First-principles data

formula, symmetry, case, functional, remark, result, experimental value
HfTa2NbC4, "Cmmm, no. 65", uniaxial strain ∥ [100]: -3%, DFT (PBE), -, maximum first-shell bond length around hafnium 2.284 angstrom; avg. transverse strain ε_T 0.712 %, -
ordered TlBr0.5Cl0.5, "P4/mmm, no. 123", -, DFT (PBE), doubtful, reciprocal of the direction-averaged inverse hole effective mass 0.334 m0, -
Li3AuB4C4, "P2/m, no. 10", -, DFT (PBE), -, density 4.925 g/cm^3; mean nearest-neighbour (NN) spacing 1.845 angstrom; lattice parameter a 4.813 angstrom; b-axis length 2.757 angstrom; lattice parameter c 7.976 angstrom; cell angle beta (conventional cell) 100.1 deg, -
BiVO4 (BVO), "P-4m2, no. 115", constrained to the BiTaO4 lattice, DFT (PBE), -, net magnetization 0.02 μB per atom, -
Rb2SiF6, Fm-3m, +0.5% uniaxial strain along [111], DFT (PBEsol), -, lowest zone-centre optic mode frequency (negative when imaginary) 65.99 1/cm; average electronic part of the relative permittivity 1.947; long-wavelength index of refraction (isotropic average) 1.395; refractive index difference n_e − n_o 0.000, unstrained Rb2SiF6 (Fm-3m): refractive index 1.3534 (at 589 nm)
ordered Zr0.25Hf0.75O2, "P2/m, no. 10", -, vdW-DF-cx, doubtful: it includes the strain energy of another functional's geometry, E_form -3.68 eV atom⁻¹, -
LaB12Ge, "P4/mmm, no. 123", -, MACE-MPA-0 (machine-learned potential), -, E_form -0.13 eV atom⁻¹, -
epsilon-triiron nitride, -, ε_biax = +2% in the (11-20) plane, DFT (PBEsol), -, lattice parameter a 4.626 angstrom; lattice parameter c 4.349 angstrom; density 7.629 g/cm^3; mean nearest-neighbour (NN) spacing 1.878 angstrom; shortest Fe–neighbor distance in the first coordination shell 1.871 angstrom; maximum first-shell bond length around iron 1.897 angstrom, "unstrained Fe3N (P6322): density 7.36 g/cm³; unstrained Fe3N (ε, P6322): a = 4.693, c = 4.371 Å"
TaVNb2O10, "P1, no. 1", ε_biax = -3% in the (010) plane, DFT (PBE), -, maximum first-shell bond length around niobium 2.219 angstrom; relative change in the (010) interplanar spacing 3.154 %, -
cubic perovskite LAO, -, "under biaxial strain of +2.4% in the (001) plane, other dimensions fixed", PW91, doubtful, reciprocal of the direction-averaged inverse hole effective mass 0.927 m0, -
Ga2InAsSb2, "P3m1, no. 156", -, DFT (PBEsol), -, calculated energy gap 0.00 eV, -
ordered Cd0.8Zn0.2Te, "Cm, no. 8", ε_biax = -1.5% in the (001) plane, DFT (PBEsol), -, effective mass of electrons 0.06 m0, -
Hg2ZnS2Se, "P3m1, no. 156", uniaxial strain ∥ [1-100]: -1%, PET-OMat-S (machine-learned potential), -, lowest zone-centre optic mode frequency (negative when imaginary) 24.30 1/cm, -
Li3SrAlTe4, "P-43m, no. 215", ε_biax = +1% in the (001) plane, DFT (PBE), -, density 3.707 g/cm^3; mean nearest-neighbour (NN) spacing 2.799 angstrom; shortest Al–neighbor distance in the first coordination shell 2.662 angstrom; maximum first-shell bond length around aluminum 2.662 angstrom; relative change in the (001) interplanar spacing -0.968 %, -
wurtzite HgSe, P63mc, -, DFT-LDA, -, volume 28.2 A^3/atom, HgSe (F-43m): volume 28.07 Å³/atom (diffraction)
Ge7C, "Cm, no. 8", -, PET-OMat-S (machine-learned potential), -, volume 20.5 A^3/atom, -